## Li2 Na1 Rb1 Te2 (space group #99)
r2SCAN results
atomic volume: 30.5 Å^3/atom

## α-VIr
LDA results
atomic volume: 13.1 Å^3/atom
lab value: volume = 13.67 Å³/atom (diffraction)

## CsAcS2 (space group R-3m)
r2SCAN results
atomic volume: 35.3 Å^3/atom

## Au3 Bi1 H3 La3 P1 Sb1 (space group #146)
r2SCAN results
atomic volume: 20.4 Å^3/atom

## F6 In1 Na1 Rb2 (space group #87), +1.2% (110) biaxial strain
PET-MAD-S 1.6 (machine-learned potential) results
remark: doubtful
atomic volume: 16.5 Å^3/atom

## Cd2 Hg1 Se1 Te2 (space group #8)
PET-OMat-S (machine-learned potential) results
atomic volume: 34.3 Å^3/atom

## Ag1 B2 Ti2 (space group #65)
r2SCAN+SOC results
atomic volume: 11.9 Å^3/atom

## La1 O2 Y1 (space group #166), at a pressure of 3 GPa
PBEsol results
atomic volume: 19.8 Å^3/atom